DFT results

With Boltzmann equation in PET-MAD, on a structure that the potential relaxed and DFT didn't, we obtain for orthorhombic Ga2Ru (Fddd) (temperature: 300, grain: 50) a relative coherence contribution to the lattice thermal conductivity at 300 K (BTE, machine-learned potential) of 4.58 %, a relative weight of the four-phonon channel in the scattering of phonons that carry heat, from MLIP-based Boltzmann transport at 300 K of 7.4 %, a mean free path above which phonons carry half of the heat at 300 K (Boltzmann transport, machine-learned potential) of 14.6 nm, a 300 K lattice thermal conductivity (LTC) along a from the Peierls–Boltzmann equation using a machine-learned potential of 5.05 W/mK, a lattice contribution to the thermal conductivity along b at 300 K (Boltzmann transport, ML interatomic potential) of 5.82 W/mK and a lattice contribution to the c-axis thermal conductivity at 300 K from Boltzmann transport theory with a machine learning potential (MLP) of 7.89 W/mK. In the lab, Ga2Ru (Fddd) shows a thermal conductivity of 7 W/(m K) (polycrystal, 95% dense, 295 K, laser flash).

With r²SCAN, we obtain for tetragonal MoO2F (P4/mmm) a bulk elastic modulus of 183 GPa.